At the DFT-HSE06 level, Ag1 Se1 Te1 Y1 (Cmm2, No. 35) shows a calculated smallest valence-to-conduction band separation at the same k-point of 1.35 eV, a calculated E_g^SOC of 1.35 eV and a calculated lowest direct bandgap including spin-orbit interaction of 1.35 eV.

According to DFT-r2SCAN, Ag2 Ca5 Cu1 (Pbam, No. 55) has a density of states at the Fermi level of 0.59 per eV per atom.

According to DFT-r2SCAN, Au1 Cu1 Ir1 (P4/nmm, No. 129) has a plasma energy ħω_p of 5.30 eV, an rms electron group velocity at E_F of 6.82 ×10⁵ m/s, a resistivity–mean free path product (ρλ) of 13.6 ×10⁻¹⁶ Ω m², a minimum unscreened plasma frequency of 4.12 eV, a largest intraband plasma frequency of 5.80 eV and a figure of merit ρλ along the optimal transport axis of 11.4 ×10⁻¹⁶ Ω m².

According to DFT-r2SCAN, Al10 Fe2 Hf1 (Cmcm, No. 63) has a real permittivity ε′ at 633 nm of 7.6 and an imaginary part of the dielectric function at 633 nm of 29.

According to r²SCAN+rVV10, Cl6 Cs2 Ir1 Tl1 (Fm-3m, No. 225) has an average partial charge on cesium by Bader partitioning of 0.88 e, an average partial charge on thallium by Bader partitioning of 0.79 e, an average partial charge on iridium by Bader partitioning of 1.03 e and an average partial charge on chlorine by Bader partitioning of -0.60 e.

According to r²SCAN+U, Cr1 Gd1 O6 Te1 (P-31c, No. 163) has a magnitude of the Gd spin magnetic moment with spin-orbit coupling of 6.84 μ_B and a magnitude of the Cr spin magnetic moment with spin-orbit coupling of 2.42 μ_B.

At the DFT-r2SCAN level, Nb6 Sn1 Ti2 (C2/m, No. 12) shows a Ti 3d orbital occupancy per atom of 2.8, a mean energy of the filled titanium 3d states measured from the Fermi level of -1.28 eV, a Nb 4d orbital occupancy per atom of 4.3, a mean energy of the filled niobium 4d states measured from the Fermi level of -1.71 eV, a Sn 5s orbital occupancy per atom of 1.3 and a mean energy of the filled tin 5s states measured from the Fermi level of -8.34 eV.

According to DFT-r2SCAN, Mg14 Ni1 O16 Zn1 (P4/mmm, No. 123) has a magnetic ordering temperature in the mean-field approximation of 241 K, a Curie–Weiss temperature of -226 K, an energy width of the spin-wave spectrum of 67 meV, a maximum magnon propagation speed of 43 km s⁻¹ and a spin-wave velocity along the slowest direction of 1.6 km s⁻¹.

According to r²SCAN+U shifted to the HSE06 gap, Ca2 Hf1 O6 W1 (P21/c, No. 14) has a calculated blueshift of the absorption onset from the bandgap of 0.23 eV, a lowest photon energy with direct absorption coefficient α_dir ≥ 10 μm⁻¹ of 3.22 eV, an α at 589 nm (direct transitions only) of 0.98 per μm and an ideal solar conversion efficiency of a 0.5 micron thick PV cell without phonon-assisted absorption of 18.7 %.

According to DFT-r2SCAN, Mg1 Ti3 (P-6m2, No. 187) has a plasma energy ħω_p of 2.73 eV, an rms electron group velocity at E_F of 2.45 ×10⁵ m/s, a resistivity–mean free path product (ρλ) of 17.4 ×10⁻¹⁶ Ω m², a minimum unscreened plasma frequency of 1.87 eV, a largest intraband plasma frequency of 3.07 eV and a figure of merit ρλ along the optimal transport axis of 14.0 ×10⁻¹⁶ Ω m².

At the r²SCAN+U+rVV10 level, Br8 Cs1 Fe2 Rb1 (P-1, No. 2) shows a nearest-neighbour Fe–Br distance of 2.35 angstrom, a nearest-neighbour Rb–Br distance of 3.39 angstrom and a nearest-neighbour Cs–Br distance of 3.55 angstrom.

At the r²SCAN+rVV10 level, Bi1 La5 Sb4 (R-3m, No. 166) (remark: metallic, and in good metals electrons carry most of the heat) shows a K/G of 1.72, a longitudinal speed of sound of 3.90 km s⁻¹, a S-wave velocity V_S of 2.23 km s⁻¹, a mean acoustic wave velocity of 2.48 km s⁻¹, a characteristic Debye temperature Θ of 225 K and a κ_min of 0.43 W/(m K).

At the r²SCAN + spin-orbit coupling level, C24H20Cl2N4 (P-1, No. 2) shows a valence-band spin splitting Δ_v of 0.00 meV, a linear spin-splitting coefficient for holes of 0.00 eV Å, a spin splitting of the conduction band of 0.00 meV and a spin-splitting strength α in the conduction band of 0.00 eV Å.

At the DFT-r2SCAN level, Cs3 F9 Rb1 Tl2 (P-3m1, No. 164) shows a volume-specific absorption cross-section σ_abs/V of a small sphere in H₂O (400–700 nm) of 2.4 μm²/μm³ and a volume-specific absorption cross-section σ_abs/V of a small sphere in H₂O (700–1350 nm) of 5.4 μm²/μm³.

At the DFT-r2SCAN level, Bi2 O5 Si1 (C2/c, No. 15) shows a bulk modulus of 47 GPa. In experiments on Bi2 O5 Si1 (monoclinic ferroelectric, Cc), the bulk modulus is 69 GPa (300 K, high-pressure synchrotron powder XRD).

According to DFT-r2SCAN, Bi6 Cr1 O12 (R-3, No. 148) has a m_e* in the ab plane of 1.7 m₀ and an electron effective mass along c of 1.2 m₀.